DFT results

| Compound | Symmetry | System | Method | Result | experiment |
|---|---|---|---|---|---|
| Br5Fr4Rb | No. 71 | - | HSE06 | lattice constant a 5.214 Å; unit-cell parameter b 7.419 Å; unit-cell parameter c 26.21 Å; crystallographic density Dx 4.510 g cm⁻³; nearest-neighbor distance averaged over all atoms 3.655 Å; shortest nearest-neighbor distance 3.551 Å | - |
| CrRh3 | P63/mmc | - | PBEsol | lattice constant a 5.326 Å; unit-cell parameter c 4.212 Å | - |
| CaRh2Si2 | No. 139 | substitutional Al impurity at the Si site, substitution level 1/10 | r2SCAN | lattice constant a 4.092 Å; unit-cell parameter c 10.02 Å; mean distance between the dopant and its 5 nearest neighbours 2.475 Å; volume change per atom 1.088 % | - |
| AlCo4GaTi2 | No. 123 | substitutional Sn impurity at the Al site, substitution level 1/4 | r2SCAN | lattice constant a 4.123 Å; unit-cell parameter c 5.830 Å; mean distance between the dopant and its 8 nearest neighbours 2.585 Å; volume change per atom 1.808 % | - |
| β-As2Te3 | No. 166 | substitutional Br impurity at the As site, substitution level 1/14 | r2SCAN+D3(BJ) | lattice constant a 4.092 Å; unit-cell parameter c 29.51 Å; mean distance between the dopant and its 6 nearest neighbours 3.416 Å; volume change per atom 1.603 % | - |
| corundum-type In2O3 | R-3c | - | r2SCAN | lattice constant a 5.519 Å; unit-cell parameter c 14.59 Å | a = 5.487, c = 14.51 Å (α, corundum) |
| Al7InN8 | No. 6 | substitutional C impurity at the N site (site 2 of 8), substitution level 1/16 | r2SCAN | lattice constant a 5.504 Å; unit-cell parameter b 3.146 Å; unit-cell parameter c 10.28 Å; mean distance between the dopant and its 4 nearest neighbours 2.005 Å; volume change per atom 1.155 % | - |
| CaGeO3 perovskite | No. 62 | substitutional Zn impurity at the Ca site, substitution level 1/8 | PBEsol | lattice constant a 5.274 Å; unit-cell parameter b 7.460 Å; unit-cell parameter c 5.228 Å; mean distance between the dopant and its 8 nearest neighbours 2.432 Å; volume change per atom -1.086 % | - |
| wolframite-type NiO4W | - | substitutional Cu impurity at the Ni site, substitution level 1/4 | PBEsol | lattice constant a 4.542 Å; unit-cell parameter b 5.625 Å; unit-cell parameter c 4.913 Å; mean distance between the dopant and its 6 nearest neighbours 2.058 Å; volume change per atom 0.331 % | - |
| L21 AlCu2Sc | - | - | r2SCAN | lattice constant a 6.164 Å | a = 6.199 Å |
| GeSe2 | No. 122 | substitutional S impurity at the Se site, substitution level 1/32 | HSE06 | lattice constant a 6.004 Å; unit-cell parameter c 9.505 Å; mean distance between the dopant and its 2 nearest neighbours 2.241 Å; volume change per atom -0.409 % | - |
| Hf6In2Ru | No. 189 | substitutional Ga impurity at the In site, substitution level 1/6 | r2SCAN | lattice constant a 8.051 Å; unit-cell parameter c 3.355 Å; mean distance between the dopant and its 11 nearest neighbours 3.032 Å; volume change per atom -1.329 % | - |
| SrAuZn2Ga | Fmm2 | - | r2SCAN | lattice constant a 6.239 Å; unit-cell parameter b 6.229 Å; unit-cell parameter c 10.66 Å; crystallographic density Dx 7.777 g cm⁻³; nearest-neighbor distance averaged over all atoms 2.720 Å; average distance d_avg from Sr to the 18 nearest atoms 3.486 Å | - |
| chalcopyrite As2GeZn | - | substitutional W impurity at the Ge site, substitution level 1/10 | HSE06 | lattice constant a 5.701 Å; unit-cell parameter c 11.25 Å; mean distance between the dopant and its 4 nearest neighbours 2.451 Å; volume change per atom 0.347 % | - |
| Al2CaPt7Sr2 | No. 166 | substitutional Pb impurity at the Al site, x_Pb = 12.5% | r2SCAN | lattice constant a 5.608 Å; unit-cell parameter c 25.38 Å; mean distance between the dopant and its 6 nearest neighbours 2.678 Å; volume change per atom 1.471 % | - |
| HfS3 | No. 11 | substitutional Ga impurity at the S site (site 2 of 3), substitution level 1/24 | r2SCAN+D3(BJ) | lattice constant a 5.031 Å; unit-cell parameter b 3.585 Å; unit-cell parameter c 9.281 Å; average distance from the dopant site to its nearest neighbor 2.536 Å; volume change per atom 0.785 % | - |
| Ba3Fe2NbO9 | No. 164 | substitutional Rh impurity at the Fe site, substitution level 1/4 | r2SCAN | lattice constant a 5.688 Å; unit-cell parameter c 6.987 Å; mean distance between the dopant and its 6 nearest neighbours 2.024 Å; volume change per atom 0.560 % | - |
| Sn3TeSe8 | - | Bi substituting for Se (next to 3 Sn) in a sheet, 1 in 24 | r2SCAN | lattice constant a 7.753 Å; out-of-plane distance between the outermost atoms 3.548 Å; mean distance between the dopant and its 3 nearest neighbours 2.942 Å; ΔA_atom/A_atom 0.565 % | - |
| Br2IZr | No. 38 | - | r2SCAN+D3(BJ) | lattice constant a 6.362 Å; unit-cell parameter b 12.52 Å; unit-cell parameter c 6.921 Å | - |
| MgSSe2Zn2 | No. 44 | - | HSE06 | lattice constant a 4.014 Å; unit-cell parameter b 4.032 Å; unit-cell parameter c 17.08 Å; crystallographic density Dx 4.145 g cm⁻³; nearest-neighbor distance averaged over all atoms 2.438 Å; shortest nearest-neighbor distance 2.389 Å | - |
| Cd3Mg2Se5 | No. 119 | - | r2SCAN | lattice constant a 4.291 Å; unit-cell parameter c 30.17 Å | - |
| Bi2CaMn2 | No. 164 | substitutional Ag impurity at the Mn site, substitution level 1/12 | r2SCAN | lattice constant a 4.605 Å; unit-cell parameter c 7.669 Å; mean distance between the dopant and its 7 nearest neighbours 3.020 Å; volume change per atom -0.083 % | - |
| CrN4Ti3 | No. 47 | - | r2SCAN | lattice constant a 2.989 Å; unit-cell parameter b 4.211 Å; unit-cell parameter c 5.938 Å | - |
| In3NSb2 | I-4m2 | Cd substituting for In (next to 4 Sb), 1 in 15 | r2SCAN | lattice constant a 4.229 Å; unit-cell parameter c 18.25 Å; mean distance between the dopant and its 4 nearest neighbours 2.736 Å; volume change per atom -0.406 % | - |
| O4PtSn | No. 10 | substitutional Bi impurity at the Sn site, substitution level 1/4 | r2SCAN | lattice constant a 4.667 Å; unit-cell parameter b 3.233 Å; unit-cell parameter c 4.719 Å; mean distance between the dopant and its 6 nearest neighbours 2.165 Å; volume change per atom 3.275 % | - |
| Ca2SbAt | R-3m | - | r2SCAN | lattice constant a 4.669 Å; unit-cell parameter c 23.09 Å | - |
| SrCaGe | F-43m | Lu substituting for Ca, 1 in 8 | r2SCAN | lattice constant a 7.382 Å; mean distance between the dopant and its 4 nearest neighbours 3.082 Å; volume change per atom -1.619 % | - |
| SrYGa4 | I-4m2 | - | r2SCAN | lattice constant a 4.265 Å; unit-cell parameter c 15.02 Å | - |
| CoW | No. 194 | substitutional Ni impurity at the Co site, substitution level 1/18 | r2SCAN | lattice constant a 4.795 Å; unit-cell parameter c 7.754 Å; mean distance between the dopant and its 12 nearest neighbours 2.601 Å; volume change per atom 0.068 % | - |
| Hf2Zr2C3O | R-3m | - | r2SCAN | lattice constant a 3.295 Å; unit-cell parameter c 32.13 Å | - |
| Ag2S3Te | No. 9 | - | HSE06 | lattice constant a 6.845 Å; unit-cell parameter b 11.65 Å; unit-cell parameter c 8.006 Å; crystallographic density Dx 5.007 g cm⁻³; nearest-neighbor distance averaged over all atoms 2.420 Å; conventional-cell β 114.0 deg | a = 6.783, b = 11.567, c = 7.693 Å (single crystal, 300 K, single-crystal X-ray diffraction, on the paper's own axes) |
| Au3Ni13 | No. 38 | - | PBEsol | lattice constant a 7.108 Å; unit-cell parameter b 7.212 Å; unit-cell parameter c 7.307 Å | - |